| formula | symmetry | case | lab value | method | bulk modulus [GPa] |
|---|---|---|---|---|---|
| LaAg | Pm-3m | - | bulk modulus 48.9 GPa (270 K, from measured elastic constants) | PBEsol | 58 |
| Hf4AlGa | P4/nbm | - | - | PET-MAD-S 1.6 (machine-learned potential) | 92 |
| half-Heusler LuPtBi | F-43m, no. 216 | - | - | r2SCAN | 103 |
| Ba4ZrSnO8 | C2/m | - | - | SevenNet-0 (machine-learned potential) | 98 |
| ZnHgS2 | P3m1, no. 156 | in the unit cell of CdHgS2 | - | PET-OMat-S (machine-learned potential) | 31 |
| ε-FeSi | P213 | - | bulk modulus 176 GPa (B20, single crystal, single-crystal X-ray diffraction) | PBEsol | 240 |
| TiIrSi2 | Pmmm, no. 47 | - | - | PBEsol | 204 |
| Zr4CN3 | Pm-3m | at 7.5 GPa | - | PBEsol | 294 |
| B5P4Sb | Imm2 | - | - | PET-MAD-S 1.6 (machine-learned potential) | 159 |
| Hg2SSe | P3m1 | - | - | PBEsol | 55 |
| KVS2 | R3m | - | - | SevenNet-0 (machine-learned potential) | 51 |
| Na2BaNCl | P4/mmm, no. 123 | - | - | PET-OMat-S (machine-learned potential) | 30 |